Calculations on Al2PAs (F-43m) with GFN1-xTB (tight binding) yield a compression modulus of 69 GPa.

With MACE-MPA-0 (machine-learned potential), we obtain for Al1 Ga1 In2 O6 (#146) a compression modulus of 180 GPa.

With r2SCAN+D3(BJ), we obtain for Ga1 P1 (#186) (with the lattice vectors of InP) a compression modulus of 26 GPa. In the lab, unstrained Ga1 P1 (F-43m) shows a bulk modulus of 88.7 GPa.

Calculations on In1 Ni2 Sn1 (#225) with PET-OMat-S (machine-learned potential) yield a compression modulus of 114 GPa.

With MACE-MPA-0+D3(BJ) (machine-learned potential), we obtain for C1 Ge2 O2 (#119) a compression modulus of 99 GPa.

With MEAM (force field), we obtain for Co1 Fe1 Ni2 (#47) (remark: not the ground state) a compression modulus of 195 GPa.

Calculations on α-W with LAK yield a compression modulus of 308 GPa. Experimentally, it has a bulk modulus of 311 GPa (bcc).

With r2SCAN, we obtain for K2AgInCl6 (Fm-3m) a compression modulus of 32 GPa.